We ran HSE on Ag2BeSiTe4 [I-4] and found that its theoretical least direct gap is 1.85 eV.
When 10H-SiC [P3m1, trigonal] is calculated with HSE, the theoretical least direct gap is 4.12 eV, the density is 3.24 g/cm³ and the energy above competing phases is -276 meV/atom. In the lab, SiC (3C, F-43m) shows a smallest direct gap of 6.0 eV (298 K). In the lab, SiC (P63mc) shows a density of 3.217 g/cm³ (green abrasive grain, 99.5% SiC).
When ordered Ba0.5Sr1.5InO3Cl [Cmm2, orthorhombic] is calculated with HSE, the theoretical least direct gap is 3.68 eV and the theoretical band gap with spin-orbit coupling is 3.68 eV.
When tetragonal TlInSe2 [I4/mcm] is calculated with HSE, the theoretical least direct gap is 1.21 eV and the theoretical band gap with spin-orbit coupling is 1.00 eV. Experimentally, it has a smallest direct gap of 1.36 eV (TlSe type, single crystal, forbidden direct transition fit, optical absorption) and a band gap of 1.2 eV (indirect).
When V2O5 [P21/c] is calculated with r²SCAN+U, the theoretical least direct gap is 2.19 eV. Experimentally, V2O5 (Pmmn) has a smallest direct gap of 2.3 eV (powder, diffuse reflectance).
When Sn9O14 [P2/c, monoclinic] is calculated with HSE, the theoretical least direct gap is 0.91 eV.
We ran r²SCAN on KNb5O13 [Fmmm, orthorhombic] (no spin) and found that its theoretical least direct gap is 2.18 eV.
When Si2C2O3F6 [P321, trigonal] is calculated with HSE, the theoretical least direct gap is 8.06 eV.
We ran HSE on NiV3O9 [P-1, triclinic] and found that its theoretical least direct gap is 2.32 eV.
We ran HSE on wulfenite (PbMoO4) [I4_1/a, tetragonal] and found that its theoretical least direct gap is 3.89 eV and its theoretical band gap with spin-orbit coupling is 3.59 eV.
When Mg6PtO8 [Cmcm, orthorhombic] is calculated with HSE, the theoretical least direct gap is 4.46 eV, the density is 5.19 g/cm³ and the energy above competing phases is 15 meV/atom.
We ran HSE on Sr2PdO3 [Immm] and found that its theoretical least direct gap is 2.31 eV and its theoretical band gap with spin-orbit coupling is 2.04 eV.
When GaAl3O6 [Cm] is calculated with HSEsol, the theoretical least direct gap is 5.97 eV, the theoretical band gap with spin-orbit coupling is 5.80 eV, the density is 4.35 g/cm³ and the energy above competing phases is 27 meV/atom. Measurements on GaAl3O6 (alloy, R-3c) find a band gap of 7.88 eV (film, XPS energy-loss onset).
When K4MgS3 [C2221] is calculated with r²SCAN+rVV10, the theoretical least direct gap is 2.64 eV.
We ran r²SCAN+rVV10 on Hg5(SO4)S4 [I-4, tetragonal] and found that its theoretical least direct gap is 1.43 eV.
When MgAlSbTe [Pca2_1, orthorhombic] is calculated with HSE, the theoretical least direct gap is 2.55 eV and the theoretical band gap with spin-orbit coupling is 2.25 eV.